According to DFT-LDA, B3 aluminium antimonide has a cell volume per atom of 28.4 Å^3/atom. In the lab, it shows a volume of 28.86 Å³/atom (diffraction).
At the DFT (PBEsol) level, ZnLaNi2As2 (No. 164) shows a cell volume per atom of 16.4 Å^3/atom.
At the HSE06+D3 level, H3OI (No. 160) (remark: doubtful: two programs disagree under rVV10) shows a lattice constant c of 10.60 Å.
At the DFT-LDA level, LaY5Sc2O12 (P1) (remark: doubtful: it includes the strain energy of another functional's geometry) shows an excess enthalpy over a mechanical mixture of R-3 Y3ScO6 and R-3 La3ScO6 of 7.960 meV per atom.
According to r2SCAN meta-GGA, Mn6SSe2Te3 (No. 6) (remark: not the ground state) has a magnetization M of 2.50 μB per atom.
At the PBEsol+D3(BJ) level, Sr2SnO4 (distrontium stannate) (No. 55) shows a formation energy from the elements of -2.63 eV atom⁻¹.
At the BEEF-vdW level, Cs2AgAuTe2 (P-6m2) (-0.5% uniaxial strain along [0001]) shows a softest optical mode frequency at q = 0 (negative if unstable) of 28.37 cm^-1.
According to optB86b-vdW, SrZnO2 (strontium zincate) (No. 152) has a cell volume per atom of 15.4 Å^3/atom. Measurements on SrZnO2 (Pnma) find a volume of 13.90 Å³/atom (diffraction).